Calculated properties

Na$_{4}$Rh$_{3}$S$_{8}$Tc (R-3m) by HSE06 -> calculated band gap 0.95 eV
FeTa (Pm-3m) by r2SCAN -> magnetisation 0.40 T, spin polarisation at Fermi level 67 %
LaNi$_{4}$Si (Cmmm) by r2SCAN -> mean Bader charge (La) 1.44 e, mean Bader charge (Ni) -0.36 e, mean Bader charge (Si) -0.01 e
α-HMnO$_{2}$ by r²SCAN+U -> gap slope with pressure -27.6 meV/GPa, calculated gap slope with log volume 2.49 eV, calculated least direct gap slope with log volume 2.45 eV, log moment slope with log volume 0.14, hydrostatic bulk modulus 90.3 GPa; vs experimental value: bulk modulus 84 GPa (powder, energy-dispersive XRD in a multi-anvil press)
HfRb$_{2}$Se$_{6}$Y$_{2}$ (C2/m) by r²SCAN+rVV10 -> energy above hull 3 meV/atom, cohesive energy 4.93 eV/atom, density 4.86 g/cm³, formation energy with spin-orbit coupling -1.902 eV/atom
CaCdCl4 (P2/m) by HSE06 -> calculated least direct gap 5.27 eV, calculated band gap with spin-orbit coupling 5.26 eV
Sc3Ag2Zn7 (R-3m) by r2SCAN -> states at the Fermi level per eV per atom of its element (Sc 3d) 1.52, states at the Fermi level per eV per atom of its element (Ag 4d) 0.048, states at the Fermi level per eV per atom of its element (Zn 3d) 0.013
Cu$_{4}$P$_{2}$SbSr (P4/mmm) by r2SCAN -> resistivity times mean free path along worst axis 25.5 ×10⁻¹⁶ Ω m²